First-principles data

clinopyroxene MgGeO3 [C2/c], (001) surface, 10.3 Å film by DFT-PBE → calculated minimum direct energy gap 2.201 eV [measured: bulk MgGeO3 (Pbca): optical gap = 5.68 eV (polycrystal, 295 K, diffuse reflectance)]
InBPAs [P3m1], (11-20) surface, 5.6 Å film by DFT-r2SCAN → calculated minimum direct energy gap 0.605 eV
gallium aluminum arsenide GaAl4As5 [Imm2], (100) surface plane, 4.1 Å film by DFT-PBEsol → calculated minimum direct energy gap 1.871 eV
MgTaNbO6 [P-421m], (100) surface, 4.7 Å film by HSE06@PBE → calculated minimum direct energy gap 5.127 eV